With BEEF-vdW, we obtain for neutral interstitial C in orthorhombic Ca$_6$Zn$_5$Sn (Immm, orthorhombic) (24-atom cell) a DOS near E$_F$ (about ±0.4 eV) of 0.523 states/eV per atom. Calculations on Au substituting for Hg in Ba2Hg (I4/mmm) (1 in 9) with HSE yield a DOS near E$_F$ (about ±0.4 eV) of 0.824 states/eV per atom. Calculations on monoclinic Ba$_2$CoN$_2$ (C2/m, monoclinic) with HSE yield a calculated band gap of 0.00 eV. With HSE, we obtain for rhombohedral Ca$_3$Ni$_7$Si$_2$ (R$\bar{3}$m, rhombohedral) a DOS near E$_F$ (about ±0.4 eV) of 0.360 states/eV per atom. Calculations on a neutral Rb monovacancy in monoclinic Rb$_2$Ag$_2$ZrSe$_2$Te$_2$ (C2, monoclinic) (36-atom cell) with rVV10 yield a calculated widest gap in the density of states around E$_F$ of 1.485 eV and a calculated HOMO-LUMO energy gap ΔE$_{HL}$ of 0.000 eV. With HSE, we obtain for substitutional Cu on the Au site (site 3 of 3) in orthorhombic Ca$_2$Au$_4$Ga$_3$Sn (C222, orthorhombic) (1 in 12) a DOS near E$_F$ (about ±0.4 eV) of 0.328 states/eV per atom. Calculations on the (110) tetragonal SrSc$_4$Ni$_5$ surface (P4/mmm, tetragonal) (6.8 Å film) with r2SCAN+rVV10 yield a surface energy γ of 1.38 J/m^2. Calculations on substitutional Ag on the Pb site in monoclinic Cs$_2$PbTe$_2$ (C2/c, monoclinic) (1 in 6) with r²SCAN yield a total magnetic moment per cell of 1 μ_B and a largest single-site spin moment (m$_{max}$) of 0.071 μ_B. With SCAN, we obtain for the (11-20) surface of MgHgTe2 (P3m1) (9.2 Å film) a VBM depth below vacuum of 5.57 eV. Calculations on a neutral B-on-Se antisite (site 3 of 4) in K2B2Se7 (P-1) (44-atom cell, from the pure elements) with GGA-PBEsol yield a ΔE$_f$ of 2.71 eV. With PBEsol+DMFT, we obtain for an atomically thin sheet of trigonal MnS$_2$ (P$\bar{3}$m1, trigonal) (3 layers) a calculated band gap of 0.00 eV. Experimentally, bulk MnS2 (Pa-3) has a band gap of 2.0 eV (approximate value quoted from Zhou et al.). Calculations on a neutral Ti monovacancy in tetragonal TiNi$_9$Sb$_2$ (P4/mmm, tetragonal) (48-atom cell, from the pure elements) with PET-OMat-S (machine-learned potential) yield a ΔE$_f$ of 3.49 eV. Calculations on the (0001) rhombohedral Cu$_2$Sn$_3$ surface (R$\bar{3}$c, rhombohedral) (7.9 Å film) with GGA-PBEsol yield an electron work function of 4.12 eV. With r²SCAN, we obtain for trigonal PdNi$_5$ (P$\bar{3}$m1, trigonal) a DOS near E$_F$ (about ±0.4 eV) of 1.189 states/eV per atom, a spin polarization near the Fermi level of -73.97 % and a largest single-site spin moment (m$_{max}$) of 0.795 μ_B. With r²SCAN, we obtain for tetragonal Nb$_5$Ru (P4/mmm, tetragonal) a DOS near E$_F$ (about ±0.2 eV) of 0.735 states/eV per atom. Calculations on substitutional As on the N site (site 5 of 6) in trigonal Sc$_2$GaAl$_3$N$_6$ (P3m1, trigonal) (1 in 24) with GGA-PBEsol yield a lattice parameter a of 3.044 Å, a lattice parameter c of 14.72 Å, a mean dopant–neighbour distance over the 6 closest atoms of 2.289 Å and a change in average atomic volume of 4.202 %.